- Nb2AlC MAX phase in P63/mmc: LAK bulk modulus 181 GPa; vs measured: bulk modulus 165 GPa (polycrystal, ultrasonic speeds of sound)